DFT results

[r²SCAN+D3(BJ)-ATM+SOC] ScSb [P63/mmc], started as wurtzite: density of states within about 0.2 eV of the Fermi level = 0.091 states/eV per atom, energy relative to the rocksalt structure = 243.9 meV/atom
[r²SCAN] rhombohedral In2ScKBr6 [R3] (remark: doubtful): electron effective mass = 2.84 electron masses
[r²SCAN] hexagonal Nb2Ti [P63/mmc]: volume = 18.5 Å³ per atom
[r²SCAN] tetragonal Bi2LuLa [P4/mmm]: density of states within about 0.2 eV of the Fermi level = 0.090 states/eV per atom, shear modulus (Hill average) = 33.24 GPa, Young's modulus (Hill average) = 82.81 GPa, elastic constant C11 = 96.13 GPa, elastic constant C12 = 50.52 GPa, elastic constant C13 = 15.89 GPa
[HSE] orthorhombic ZrCu2Cs2Te4 [C222]: formation energy = -0.93 eV per atom
[r²SCAN] monoclinic Ag2CuFr3P2 [C2/m]: volume = 32.4 Å³ per atom
[r²SCAN+rVV10] BaLuCuFeO5 [P4mm] (remark: not the ground state): density of states within about 0.2 eV of the Fermi level = 0.111 states/eV per atom, spin polarisation near the Fermi level = 33.16 %, largest spin moment on one atom = 3.992 μB
[r²SCAN] tetragonal Cs2TeO2F4 [I4/mmm]: shear modulus (Hill average) = 5.68 GPa, Young's modulus (Hill average) = 15.37 GPa, Poisson's ratio (Hill average) = 0.353, longitudinal speed of sound in a polycrystal = 2.415 km/s, transverse speed of sound in a polycrystal = 1.151 km/s
[r²SCAN+rVV10] tetragonal MoMnBa2O6 [P4/mmm]: magnetic moment = 0.41 μB per atom
[r²SCAN+SOC] monoclinic Li4Cu2La3 [C2/m] (remark: doubtful: it includes the strain energy of another functional's geometry): formation energy = 0.02 eV per atom
[PET-OMat-S (machine-learned potential)] trigonal SnZn2Pt3 [P-3m1]: lowest optical phonon at the zone centre (negative if imaginary) = 54.83 cm⁻¹
[GGA-PBEsol] Ni5In2 [Cccm], -3% biaxial strain in the (001) plane: volume = 12.8 Å³ per atom
[evGW0@r²SCAN] tetragonal AlGaSc2N4 [I-4], uniaxial strain ε = +3% along [110]: calculated band gap = 4.18 eV
[PET-OMat-S (machine-learned potential)] tetragonal Sc5P4S [I4/mmm]: lowest optical phonon at the zone centre (negative if imaginary) = 84.06 cm⁻¹
[GGA-PBEsol] orthorhombic CrZr2Hf2N5 [Immm], spin-restricted: lattice constant a = 3.153 Å, lattice constant b = 4.471 Å, lattice constant c = 15.57 Å, density = 10.01 g/cm³, mean distance to the nearest neighbour = 2.192 Å
[r²SCAN+rVV10] Hf2SSe3 [Pm]: calculated band gap = 0.83 eV; vs experimental value: Hf2SSe3 (alloy, P-3m1): band gap = 1.35 eV (300 K, optical absorption edge)